1. Gd5As2O10Br (C2/m): r2SCAN meta-GGA Neel temperature 5.5 K, mean field temperature 11 K, Curie Weiss temperature -16 K, magnon bandwidth 0.95 meV, fastest magnon speed 0.24 km/s, slowest magnon speed 0.17 km/s
2. SnInAg2Te4 (I-42m): r2SCAN+rVV10 states at the Fermi level 0.36 per eV per atom
3. NaVO2(IO3)2·H2O (P21): r2SCAN+rVV10 elastic constant (C44) 32.5 GPa, elastic constant (C55) 24.1 GPa, elastic constant (C66) 26.8 GPa, elastic constant (C15) 2.0 GPa, elastic constant (C25) -1.8 GPa, elastic constant (C35) -17.0 GPa
4. Al2Ag5 (C2/m): r2SCAN meta-GGA interband ε2 (0.5 eV) 42, interband ε2 (0.75 eV) 26, interband ε2 (1 eV) 16, interband ε2 (1.25 eV) 13, interband ε2 (1.5 eV) 12, interband ε2 (2 eV) 14
5. Ti2Cu2Nd2Ba2O11 (P4/mmm): r2SCAN+U volume 12.8 Å³ per atom; vs observed: volume 12.70 Å³/atom (diffraction)
6. WGd2O6 (P2/c): HSE06 hybrid DFT theoretical least direct gap 4.78 eV, theoretical band gap with spin-orbit coupling 4.68 eV
7. OsCe3 (Pnma): r2SCAN meta-GGA magnetisation 0.36 T, spin polarisation at Fermi level 49 %
8. ordered PdIn0.5Ga0.5 (P21): r2SCAN meta-GGA electrons per atom (filled shells, Ga 4s) 1.1, band centre from the Fermi level (filled shells, Ga 4s) -6.51 eV, electrons per atom (filled shells, Ga 4p) 2.1, band centre from the Fermi level (filled shells, Ga 4p) -3.59 eV
9. Ba2Mn2P2N (C2/m): r2SCAN meta-GGA states at the Fermi level per eV per atom of its element (Ba 5d) 0.10, states at the Fermi level per eV per atom of its element (Mn 3d) 0.41, states at the Fermi level per eV per atom of its element (P 3p) 0.31, states at the Fermi level per eV per atom of its element (N 2p) 0.19
10. In2AuMg4 (I4/mmm): r2SCAN meta-GGA width of hyperbolic range 0.00 eV, mean interband ε2 from 800 to 2500 nm 51
11. Mg4RbSb2As (P4/mmm): r2SCAN+rVV10 distance to the next valence band 0.03 eV
12. OsFeBaO6 (P312): r2SCAN+U electron effective mass 2.00 electron masses
13. PaCuTlS4 (P21/m): r2SCAN meta-GGA reflectance (450 nm) 29 %, reflectance (550 nm) 40 %, reflectance (633 nm) 40 %, reflectance (650 nm) 39 %
14. Al2CoLa3O9 (P-3m1): r2SCAN+U electron mass (in the ab plane) 1.7 m_e, electron mass (along c) 3.1 m_e
15. InB4O7 (Pmn21): HSE06 hybrid DFT theoretical band gap 1.74 eV
16. MoO3 (P4/nmm): r2SCAN meta-GGA gap slope with pressure 5.9 meV/GPa, theoretical gap slope with log volume -0.47 eV, theoretical least direct gap slope with log volume -0.47 eV, hydrostatic bulk modulus 79.5 GPa
17. C4H10CuN12 (P21/c): r2SCAN+rVV10 mean Bader basin volume (Cu) 10.5 Å³, mean Bader basin volume (C) 7.1 Å³, mean Bader basin volume (N) 12.0 Å³, mean Bader basin volume (H) 4.6 Å³
18. Ho5Sb3 (P63/mcm): r2SCAN+rVV10 states at the Fermi level per eV per atom of its element (Ho 5d) 0.94, states at the Fermi level per eV per atom of its element (Sb 5s) 0.007, states at the Fermi level per eV per atom of its element (Sb 5p) 0.090
19. SnCdMg2Cl8 (P2/m): r2SCAN+rVV10 nearest neighbours (Mg–Cl) 2.51 Å, nearest neighbours (Cd–Cl) 2.60 Å, nearest neighbours (Sn–Cl) 2.78 Å
20. Ti2NbSi (Cmcm): r2SCAN meta-GGA reflectance (450 nm) 51 %, reflectance (550 nm) 54 %, reflectance (633 nm) 56 %, reflectance (650 nm) 57 %
21. CaTl3Cs3Cl8 (R-3m): r2SCAN+rVV10 field gradient Vzz (Cs) -8.50 ×10²¹ V/m², field gradient's asymmetry (Cs) 0.39, quadrupole coupling size (Cs) 0.705 MHz, highest NQR line (Cs) 0.149 MHz, field gradient Vzz (Tl) 6.20 ×10²¹ V/m², field gradient's asymmetry (Tl) 0.30
22. Y4NiRu2 (R-3m): r2SCAN meta-GGA formation energy -0.29 eV per atom
23. CuAgPO4 (I-4): r2SCAN+U mean spins with what they induce (Cu) 1 μB
24. Ni4NbAs2 (P42/mnm): r2SCAN meta-GGA volume 12.7 Å³ per atom
25. GaCo2Tb6 (Immm): r2SCAN meta-GGA mean Bader charge (Tb) 0.92 e, mean Bader charge (Co) -1.76 e, mean Bader charge (Ga) -2.00 e
26. Pu3Sr5O12 (Amm2): r2SCAN+U other spins edge below the valence band top 1.74 eV, other spins edge above the conduction band bottom 0.75 eV
27. InZn2Au4 (Cmcm): r2SCAN meta-GGA reflectance (450 nm) 77 %, reflectance (550 nm) 76 %, reflectance (633 nm) 79 %, reflectance (650 nm) 79 %
28. Zn4ZrMg (P6/mmm): r2SCAN meta-GGA unscreened plasma energy of free electrons 5.23 eV, least unscreened plasma energy over polarisations 4.94 eV, lowest plasmon 14.27 eV, sunlight absorbed by an opaque piece 47 %, daylight through a 10 nm film 24 %, width of hyperbolic range 0.00 eV
29. Nb3CrSr4O12 (Im-3m): r2SCAN+U mean Bader charge (Sr) 1.64 e, mean Bader charge (Cr) 1.88 e, mean Bader charge (Nb) 2.61 e, mean Bader charge (O) -1.35 e
30. Sr2RhGe (R3m): r2SCAN+rVV10 mean Bader basin volume (Sr) 36.6 Å³, mean Bader basin volume (Rh) 30.6 Å³, mean Bader basin volume (Ge) 26.0 Å³
31. ZnCo2La6 (Immm): r2SCAN meta-GGA magnetic moment 0.05 μB per atom
32. NpHIBr (R3m): r2SCAN+rVV10 mean Bader charge (Np) 1.81 e, mean Bader charge (H) -0.60 e, mean Bader charge (I) -0.56 e, mean Bader charge (Br) -0.65 e